Computed values

Formula	Space group	Case	expt.	Method	Result
tetragonal Fe2Co2N	P4/mmm	biaxially strained by -1.2% in the (001) plane	-	PBE	magnetic moment 1.55 μB/atom
rhombohedral BiScO3 (bismuth scandium oxide)	R3m	at 5 GPa	-	PBEsol	lowest zone-centre optic mode frequency (negative when imaginary) 110.1 cm-1; orientationally averaged electronic relative permittivity ε_r,∞ 5.634; static refractive index n(0) averaged over directions 2.374; birefringence (n_e − n_o) -0.093
monoclinic InGaAl2O6	Cm	-	-	MACE-MPA-0 (machine-learned potential)	cell volume per atom 11.2 Å³ per atom
orthorhombic ordered Ta0.5Nb0.5P	Imm2	biaxially strained by -0.5% in the (010) plane	-	LDA	cell volume per atom 15.2 Å³ per atom
tetragonal Ba2TiSnO6	P4/mmm	-3% (001) biaxial strain, out-of-plane dimension fixed	-	rigid-ion Morse (force field)	total energy per atom referenced to zero strain 30.64 meV/atom; average in-plane stress (σ_xx + σ_yy)/2 (tensile > 0) -13.27 GPa
cubic CuZr	Pm-3m	biaxially strained by +2% in the (111) plane	-	EAM (force field)	cell volume per atom 17.2 Å³ per atom
TaNbW2Se8	P-6m2	-0.5% uniaxial strain along [11-20]	-	PBE+D3(BJ)	average DOS within approximately ±0.4 eV of the Fermi level 0.377 states/eV per atom; total energy per atom referenced to zero strain 0.303 meV/atom; uniaxial stress σ (positive in tension) -0.828 GPa
tetragonal ThAl4C4	I4/m	-	-	r²SCAN	E_form -0.39 eV/atom
cubic Mo3Ni	Pm-3m	-	-	PBE	lowest zone-centre optic mode frequency (negative when imaginary) 178.8 cm-1
orthorhombic tridymite (SiO2)	C2221	+0.5% uniaxial strain along [100]	unstrained SiO2 (C2221): volume = 15.08 Å³/atom (diffraction)	PBE	cell volume per atom 15.7 Å³ per atom
LiSbTe2	Fd-3m	-	-	PET-OMat-S (machine-learned potential)	v_t (polycrystal) 1.795 km s⁻¹; Θ_D (elastic) 194.1 K
orthorhombic GeSi2	Imm2	biaxially strained by +0.8% in the (001) plane	-	PBEsol	longest Si–neighbour distance in the first coordination sphere 2.408 Å; strain along the (001) plane normal -0.625 %